Computed values

Formula; Symmetry; System; lab value; Theory; Remark; Result
tetragonal zinc orthotitanate; -; -; Zn2TiO4 (cubic inverse spinel, Fd-3m): optical gap 3.44 eV (direct Tauc plot, phase assigned within multiphase powder, diffuse reflectance Tauc plot); HSE03; -; "calculated width of the largest electronic gap close to EF 3.833 eV; calculated HOMO-LUMO energy gap ΔEHL 3.833 eV"
(010)-oriented ordered W0.5Mo0.5 surface; Cmmm, #65; d_slab = 9.0 Å; -; DFT (r2SCAN); -; E_surf 3.29 J/m2
MgSiO3 (magnesium metasilicate); C2/m, #12; (100) face, d_slab = 20.8 Å; -; DFT (PBE); -; electron affinity χ 3.34 eV
(11-20)-oriented CuPt-ordered GaP0.5As0.5 surface; R3m, #160; d_slab = 5.9 Å; -; HSE06@PBE; -; electron affinity χ 4.63 eV
(0001)-oriented C40 tantalum digermanide surface; -; d_slab = 6.7 Å; -; DFT (PBE); doubtful: it includes the strain energy of another functional's geometry; E_surf 1.72 J/m2
ZrVS4; P2/m, #10; -; -; DFT (PBE); -; net magnetization 0.17 Bohr magnetons per atom
thortveitite (Sc2Si2O7); C2/m; (110) surface, 15.2 Å film; -; DFT (PBE); -; calculated band gap Eg 4.12 eV
(10-10)-oriented LiC6 surface; P6/mmm, #191; d_slab = 7.5 Å; -; PBE+D3; -; electronic density of states near the Fermi level (within about 0.2 eV) 0.306 states/eV per atom
CaCl2 (calcium chloride); Fm-3m, #225; (311) face, d_slab = 10.0 Å; bulk CaCl2 (Pnnm): band gap 10.5 eV (single crystal, XPS and quantum yield); DFT (LDA); -; calculated band gap Eg 4.86 eV
TeSe11; C2; -; -; r²SCAN+D3(BJ); -; "hole effective mass (harmonic mean over directions) 0.364 m_e; ω_max(Γ) of the simulation cell 246.9 cm-1; ΔE_mix vs. P3121 Te and P3121 Se 2.587 meV atom⁻¹"
rhombohedral bismuth iodide; R-3, #148; freestanding sheet, layer number N = 1; BiI3 (R-3): ionisation energy 6.3 eV (film, ultraviolet photoelectron spectroscopy); PBEsol+D3; -; E_vac − E_VBM 6.48 eV
A15 Zr3Sn; -; neutral vacancy on the Sn sublattice, 32-atom supercell; -; DFT (r2SCAN); -; "average outward relaxation of the first-neighbor shell around the defect 0.009 angstrom; maximum atomic displacement in the host lattice 0.020 angstrom"
MgZnV2F10; C2, #5; -; -; SCAN; -; net magnetization 0.29 Bohr magnetons per atom
ordered Ge0.75Si0.25; C2/m, #12; +0.8% in-plane biaxial strain, (100)-oriented (pseudocubic {111}); -; HSE06@PBE; -; "calculated width of the largest electronic gap close to EF 0.738 eV; calculated HOMO-LUMO energy gap ΔEHL 0.738 eV"
Al2AsI; Cm, #8; -; -; PET-OMat-S (machine-learned potential); doubtful: it includes the strain energy of another functional's geometry; formation enthalpy -0.22 eV atom⁻¹
Co2Cu; P2/m, #10; -; -; DFT (r2SCAN); doubtful: it includes the strain energy of another functional's geometry; formation enthalpy 0.11 eV atom⁻¹